Calculated properties

| crystal | symmetry | observed | method | remark | average volume per atom [Å³/atom] |
|---|---|---|---|---|---|
| AlYO3 | P3m1 | AlYO3 (P63/mmc): volume = 12.34 Å³/atom (diffraction) | BLYP | doubtful: it relaxed to a cell whose proportions differ from the given one's by over 8% | 13.6 |